Compound  Space group  Case  Method  Remark  Result  experiment
indium(II) telluride  -  2D sheet, +0.5% uniaxial strain in its plane, at right angles to a shortest lattice vector  GGA-PBE  -  electron affinity χ 4.10 eV  -
tetragonal ordered SnZr0.5Ti0.5O3  P4mm  -  HSE06 hybrid DFT  -  calculated lowest direct band-gap energy E_dir 2.821 eV  -
h-BN-type magnesia  -  -  PBE0  -  calculated lowest direct band-gap energy E_dir 5.733 eV  MgO (Fm-3m): band gap 7.8 eV
trigonal VTaCN  P3m1  +4.5% biaxial strain in the (10-10) plane  GGA-PBE  -  mean atomic volume 10.9 Å^3/atom  -
cubic CoRu7  Im-3m  -  DFT-LDA  doubtful  calculated VBM–CBM gap 0.00 eV  -
tetragonal GaBSb2  P-4m2  -  optB88-vdW  -  mean atomic volume 24.2 Å^3/atom  -
monoclinic ordered Ga0.75Al0.25Sb0.25P0.25As0.5  Pm  -  GGA-PBEsol  -  shortest bond length from Al to its first coordination sphere 2.395 Å; longest Al–X distance (X = first-shell neighbor) 2.490 Å  -
Ga3PAsSb  Imm2  on the lattice of In3PAsSb  GGA-PBEsol  -  min. optical phonon freq. at Γ (imag. as negative) 63.30 cm^-1  -
B19 PtTi  Pmma  on the lattice of MoPt  GGA-PBEsol  -  nearest-neighbor distance averaged over all atoms 2.677 Å; average nearest-neighbor distance at the 12-coordinate Ti site 2.770 Å  -
tetragonal SnTiSr2O6  I4/m  +3% uniaxial strain along [001]  rigid-ion Morse (force field)  -  mean atomic volume 12.9 Å^3/atom  -
cubic PbTiO3  Pm-3m  started as Pm-3m  SCAN  -  mean atomic volume 12.2 Å^3/atom  PbTiO3 (P4mm): volume 12.67 Å³/atom (158 K, diffraction)
cubic CrTl2NaF6  Fm-3m  -  PBE+U  -  magnetization M 0.30 Bohr magnetons per atom  -